Calculated properties

Q: What does PBE give for the (11-20) surface of ordered Hf0.5Zr0.5NiSn in R3m, no. 160 (slab thickness = 6.5 Å)?
A: The calculated band gap is 0.00 eV.

Task: estimate the SCAN result for an isolated sheet of GaTeCl in Pnnm, no. 58 (thickness 1 layer).
Answer: ionization potential 6.82 eV

Q: What does optB88-vdW give for the (110) surface of zinc-blende Si0.5Ge0.5 (11.8 Å slab, dangling bonds saturated with H)?
A: The ionization potential is 4.61 eV.

Task: estimate the PW91 result for the (010) surface of Zr4CN in Cmmm, no. 65 (slab thickness = 15.3 Å).
Answer: density of states within about 0.2 eV of the Fermi level 0.683 states/eV per atom

Q: What does r2SCAN give for the (110) surface of rock-salt ScN (slab thickness = 9.6 Å) (remark: doubtful: it includes the strain energy of another functional's geometry)?
A: The surface energy is 2.90 J/m2.

Q: What does PBEsol give for a neutral Sr vacancy (V_Sr) in SrAu2O4 in I41/a, no. 88 (28 atoms per supercell)?
A: The net spin moment of the cell is 2.001 μB and the largest spin moment on one atom is 0.129 μB.

Q: What does MACE-MPA-0 (machine-learned potential) give for Al3N2As in Imm2?
A: The volume is 13.7 Å³/atom.

Q: What does PBE give for YScNb2O8 in P2, no. 3?
A: The volume is 12.4 Å³/atom.

Q: What does PBEsol give for a Ga dopant on a Si site (Ga_Si) in fluorite-type CoSi2 in Fm-3m, no. 225 (1/16 substitution)?
A: The substitution energy is 0.83 eV.

Task: estimate the PBE result for an Au dopant on a Ge site (Au_Ge) in α-GeTe (6.25% Au-doped, under -1.6% (0001) epitaxial strain) (remark: doubtful: it relaxed to a cell whose proportions differ from the given one's by over 8%).
Answer: calculated gap between filled and empty levels 0.000 eV

Q: What does PBE give for the neutral O self-interstitial (O_i) in rutile SnO2 (24 atoms per supercell)?
A: The largest shift of a host atom is 0.730 Å.

Q: What does LDA give for an isolated sheet of ordered InSe0.5S0.5 in Cm, no. 8 (thickness 1 layer) (remark: doubtful)?
A: The electron affinity is 4.83 eV.

Task: estimate the PET-MAD-S 1.6 (machine-learned potential) result for Ge2Sb2SeSTe3 in Cm.
Answer: highest zone-centre vibration of the computed cell 250.1 cm⁻¹

Task: estimate the PBE result for a neutral Co vacancy (V_Co) in CoAl5 in P2/m, no. 10 (in-plane biaxial strain of +2%, (001) orientation (pseudocubic {111}), 24-atom simulation cell).
Answer: mean outward shift of the defect site's first shell of neighbours 0.051 Å and largest shift of a host atom 0.170 Å

Task: estimate the PBEsol result for Cl substituting for S (next to 3 Sc) in a sheet of Sc2Ge2S5 (1 in 20).
Answer: lattice constant a 3.734 Å, height between the outermost atoms 12.06 Å, mean distance from the doped site to its 3 nearest neighbours 2.598 Å and change in area per atom 0.250 %

Q: What does rev-vdW-DF2 give for a Ge dopant on a Sb site (Ge_Sb) in TlSbO2 in P4mm, no. 99 ((001) biaxial strain ε∥ = -2.25% (ordered-cell indexing), 1 of 8 sublattice sites) (remark: doubtful)?
A: The net spin moment of the cell is 0.199 μB and the largest spin moment on one atom is 0.039 μB.

Task: estimate the PBE result for a neutral Sn vacancy (V_Sn) in PdInSn in P3m1, no. 156 (27 atoms per supercell).
Answer: density of states within about 0.4 eV of the Fermi level 0.467 states/eV per atom

Task: estimate the r2SCAN result for a neutral Si vacancy (V_Si) (next to 4 Ge) in ordered Ge0.5SiSn0.5C in P3m1, no. 156 (pure-element reservoirs, 36-atom supercell).
Answer: formation energy -0.62 eV

Task: estimate the AM05 result for the (111) surface of alpha-Fe (slab thickness = 8.9 Å).
Answer: magnetic moment 2.34 μB/atom

Task: estimate the PBEsol result for YLu3O6 in Cm.
Answer: electron effective mass 0.42 m_e

Q: What does PBEsol give for rock-salt LaAs (remark: doubtful)?
A: The density of states within about 0.4 eV of the Fermi level is 0.138 states/eV per atom.

Q: What does r2SCAN give for the (110) surface of chalcopyrite CdGeP2 in I-42d, no. 122 (slab thickness = 6.1 Å)?
A: The calculated band gap is 0.84 eV.
In experiments on bulk CdGeP2 (I-42d), the band gap is 1.72 eV.

Q: What does r2SCAN give for a (11-20) surface slab of Cs2O (with a thickness of about 8 Å)?
A: The ionization potential is 1.90 eV.

Q: What does PBEsol give for Si substituting for N in w-BN in P63mc (under -0.75% of biaxial strain in the (0001) plane, 1 in 18)?
A: The lattice constant a is 2.523 Å, the lattice constant c is 4.317 Å, the mean distance from the doped site to its 4 nearest neighbours is 1.819 Å and the change in volume per atom is 2.563 %.